Formula, Symmetry, System, measured, Method, Remark, Calculated smallest direct gap [eV]
AlB5N6, Amm2, -, -, TPSS, -, 3.234
Ba3WO6, Fm-3m, -, -, AM05, -, 2.573
MoSSe, P-6m2, -, -, r2SCAN+rVV10, -, 0.983
monoclinic CdZn3Se2Te2, "Pm, #6", -, -, GW (G₀W₀@PBE), -, 1.296
monoclinic HfZr2TiO8, "Pm, #6", -, -, HSE03, -, 4.836
tetragonal Sr2ZrPbO6, "P4/mmm, #123", -, -, DFT (PBE), -, 1.884
tetragonal Zn2BVAs4, "I-4, #82", -, -, SCAN, doubtful: the gap is so narrow that the bands may be crossed or inverted, 0.204
β-gallium(II) sulfide, "P63/mmc, #194", "+1.6% (0001) biaxial strain, out-of-plane dimension fixed", unstrained GaS (P63/mmc): smallest direct gap 2.92 eV (modulated reflectance at room temperature), PBE+D3(BJ), -, 1.310
Ba2ZrSnO6, P4/mmm, +3% uniaxial strain along [001], "unstrained BaZr0.5Sn0.5O3 (alloy, Pm-3m): band gap 4.2 eV (UV-vis diffuse reflectance at room temperature)", HSE06@PBE, -, 4.008
CuPt-type In0.5Ga0.5P, -, -, "band gap 1.8 eV (spontaneously ordered sample, approximate value)", AM05, -, 0.692
SrSnO2, P21/m, -, -, HSE06@PBE, -, 2.707
MgZnO2, P4/mmm, "-2.4% uniaxial strain along [110], other dimensions held", "MgZnO2 (alloy, P63mc): band gap 4.5 eV (film)", GW (G₀W₀@PBE), -, 4.268
tetragonal ordered Hf0.5Zr0.5O2, "P4/mmm, #123", -, -, DFT-LDA, -, 3.236
SnSi3, R3m, -, -, HSE06@PBE, -, 0.814
tetragonal ordered Sn0.5Si0.5C, "P-4m2, #115", biaxially strained by +0.8% in the (001) plane, -, PBE0, -, 3.516
tetragonal Y2Se2Te, "I-4m2, #119", external pressure of 6 GPa, -, GW (G₀W₀@PBE), "doubtful: the step to a band edge, which was taken from another method's bands, may not hold here", 1.057
Sr3ZrTi2O9, Cmmm, -, -, PBE+U, -, 2.766
tetragonal Li2SrGeS4, "I-42m, #121", biaxially strained by +0.8% in the (001) plane, "unstrained Li2SrGeS4 (tetragonal, I-42m): band gap 3.75 eV", PBE+D3, -, 2.129
monoclinic GaAlO3, "Cm, #8", biaxially strained by -1.5% in the (001) plane, "GaAlO3 (alloy, R-3c): band gap 6.45 eV (film, XPS energy-loss onset)", PBE+D4, -, 3.471
zinc telluride (ZnTe), -, biaxially strained by +2% in the (001) plane, unstrained ZnTe (F-43m): band gap 2.28 eV (298 K), GW (G₀W₀@PBE), -, 1.745
monoclinic Sc2AlN3, "C2/m, #12", -, -, DFT (PBEsol), -, 0.801
Al2CS, R3m, +0.5% uniaxial strain along [1-100], -, HSE06@PBE, -, 2.752
trigonal Al3As2Sb, "P3m1, #156", biaxially strained by +0.5% in the (0001) plane, -, DFT (r2SCAN), -, 0.774
tetragonal Pb2TiSiO6, "P4/mmm, #123", external pressure of 7.5 GPa, -, DFT (PBEsol), -, 1.408
rhombohedral ordered In0.4Ga0.6P, "R3m, #160", -, "In0.4Ga0.6P (alloy, F-43m): optical gap 1.85 eV (continuous film 3-3.5 nm thick on GaP(111), made by In ion implantation and annealing, optical absorption edge extrapolation)", PW91, -, 0.601
GeSb2S4, -, two-dimensional crystal, -, PBE0@PBE, -, 1.423
galena (lead sulfide), "Fm-3m, #225", biaxially strained by +0.75% in the (001) plane, "unstrained PbS (rocksalt, Fm-3m): smallest direct gap 0.41 eV (300 K, direct)", GW (G₀W₀@PBE), -, 0.848
zincblende germanium carbide, "F-43m, #216", +2.4% uniaxial strain parallel to [111], -, GFN1-xTB (tight binding), -, 2.724
willemite-II silicon nitride, -, biaxially strained by -1.5% in the (001) plane, "unstrained Si3N4 (γ, spinel, Fd-3m): band gap 5.05 eV", PBE+D3, -, 4.270
WMo3Te8, Imm2, +1.5% uniaxial strain along [001], -, rVV10, -, 0.844
ilmenite cadmium metastannate, -, -, band gap 3.07 eV (ilmenite), HSE06@PBE, -, 2.521
2H-silicon carbide, -, -, "SiC (3C, F-43m): smallest direct gap 6.0 eV (298 K)", GW (G₀W₀@PBEsol), -, 4.973